Formula; Symmetry; Case; Method; Result; measured
tetragonal YOF; No. 129; -; LDA; theoretical smallest direct gap 5.053 eV; YOF (R-3m): band gap = 7.2 eV (powder)
trigonal GaAl2Sb3; No. 156; 2 GPa; r2SCAN; "lowest optical phonon at the zone centre (negative if imaginary) 45.05 cm⁻¹; mean lattice thermal conductivity at 300 K 41.60 W/(m K); lattice thermal conductivity across the c axis at 300 K 43.32 W/(m K); lattice thermal conductivity along the c axis at 300 K 38.16 W/(m K); mean lattice thermal conductivity at 300 K with a single isotope of each element 42.52 W/(m K)"; -